With DFT-HSE06, we obtain for SrLaPS [R3m] a computed minimum direct band gap of 1.778 eV.

Calculations on 10H-carborundum [P3m1] (16 GPa) with Tersoff (force field) yield a cell volume per atom of 9.7 Å³ per atom. When SiC (P3m1) at ambient pressure is measured, the volume is 10.34 Å³/atom (diffraction).